Mg<sub>6</sub>Cu<sub>2</sub>Pd (space group P-3m1) by r2SCAN -> volume 17.4 A^3/atom
Ga2Al2N3Sb (space group Cm) by SOGGA -> calculated electronic band gap 0.00 eV
Y<sub>2</sub>O<sub>2</sub>Se (yttrium oxyselenide) (space group P-3m1), -1% uniaxial strain along [11-20] by HSE06 -> calculated lowest direct band-gap energy E<sub>dir</sub> 3.379 eV
ScNiAl<sub>2</sub> (space group Cmcm) by HISS -> volume 15.7 A^3/atom
ReB<sub>3</sub> (rhenium triboride) (space group R-3m) by HSE06 -> volume 9.0 A^3/atom
MgBeGe<sub>2</sub>As<sub>4</sub> (space group I-4) by r2SCAN (remark: doubtful) -> average high-frequency dielectric constant 11.08, mean long-wavelength refractive index 3.329
SrNbNO<sub>2</sub> (space group I4cm), +1% uniaxial strain along [110], other dimensions held by PBEsol -> energy relative to the unstrained structure 1.193 meV atom⁻¹, uniaxial tensile stress (negative in compression) 2.893 GPa
K<sub>2</sub>CdSnS<sub>4</sub> (space group I-42m), at 1.5 GPa by r2SCAN (remark: without LO-TO splitting) -> highest phonon wavenumber at q = 0 (without LO–TO splitting) 361 cm^-1
Rh<sub>4</sub>Ni (space group C2/m) by LDA -> DOS within ~0.4 eV of E<sub>F</sub> 1.495 states/eV per atom, spin polarization near the Fermi level -6.00 %, maximum local spin moment 0.407 μB
RbInS<sub>2</sub> (space group I-4m2) by PBEsol -> calculated lowest direct band-gap energy E<sub>dir</sub> 1.632 eV
VSi (space group P2<sub>1</sub>3), on the lattice of WSi by r2SCAN -> electron-phonon coupling strength λ 0.406, electronic mean free path ℓ at 300 K 4.201 nm
CuTe (space group R3m) by MACE-MPA-0 (machine-learned potential) -> lowest Γ-point phonon frequency excluding acoustic modes (imaginary reported as negative) 55.09 cm^-1
HfTiZrPd (space group P4mm) by AM05+SOC -> calculated electronic band gap 0.00 eV
Li<sub>2</sub>O (lithium oxide) (space group Pnma), -0.5% uniaxial strain along [010] by AM05 -> volume 7.9 A^3/atom [experimental value: unstrained Li2O (Fm-3m): volume = 8.18 Å³/atom (diffraction)]
Ga<sub>3</sub>Al<sub>2</sub>N<sub>2</sub>P<sub>3</sub> (space group I-4m2) by PBEsol -> lowest Γ-point phonon frequency excluding acoustic modes (imaginary reported as negative) 81.01 cm^-1
NiCu (space group R-3m) by r2SCAN -> formation enthalpy 0.03 eV/atom
Sr<sub>2</sub>AuSb (space group Amm2) by LDA -> Debye temperature from elastic wave velocities 199.1 K
orthorhombic lanthanum yttrium oxide (space group Pnma), at 3 GPa by r2SCAN+D3(BJ)-ATM (remark: without LO-TO splitting) -> highest phonon wavenumber at q = 0 (without LO–TO splitting) 629 cm^-1
SrSnN<sub>2</sub>O<sub>8</sub> (space group C2/m) by SevenNet-l3i5 (machine-learned potential) -> formation enthalpy -0.85 eV/atom
In<sub>2</sub>Ga<sub>2</sub>As<sub>3</sub>Sb (space group Amm2) by PBEsol -> Debye temperature from elastic wave velocities 256.0 K
Ga<sub>3</sub>N<sub>2</sub>As (space group P6<sub>3</sub>mc) by LDA -> volume 14.3 A^3/atom
BaCu<sub>2</sub>O<sub>2</sub> (space group I4<sub>1</sub>/amd), +2.25% shear strain between [001] and [100] by PBEsol -> lowest Γ-point phonon frequency excluding acoustic modes (imaginary reported as negative) 46.02 cm^-1
Ca2N2S (space group C2/c) by PBEsol -> bulk elastic modulus 60 GPa
Br6 K2 Rb1 Sc1 (space group R3) by PBEsol (remark: doubtful) -> electron effective mass 3.97 m₀